Calculated properties

1. Mg2AsBr in R-3m, No. 166, ε_biax = -0.5% in the (10-10) plane: PBE V/N 23.2 A^3/atom
2. silicon-I: r²SCAN V/N 20.2 A^3/atom [measured: volume = 20.02 Å³/atom (diffraction)]
3. Mn$_3$Ni$_3$AsP$_2$ in P$\bar{6}$, (0001) plane strained biaxially by -1.2%: SevenNet-0 (machine-learned potential) V/N 11.8 A^3/atom
4. Ga$_4$PAsSb$_2$ in Cm, (001) plane strained biaxially by -1.6%: PW91 V/N 25.3 A^3/atom
5. Cs$_2$TiBr$_3$I$_3$ in R3m: WC V/N 37.1 A^3/atom
6. MgZnSSe in P3m1: r²SCAN V/N 22.7 A^3/atom
7. Ge$_2$N$_2$O in Cmc2$_1$, (010) plane strained biaxially by -1%: revPBE+D3(BJ) V/N 13.5 A^3/atom [measured: unstrained Ge2N2O (Cmc21): volume = 13.68 Å³/atom (diffraction)]
8. Nb3AsP2 in Fdd2: optB88-vdW V/N 16.9 A^3/atom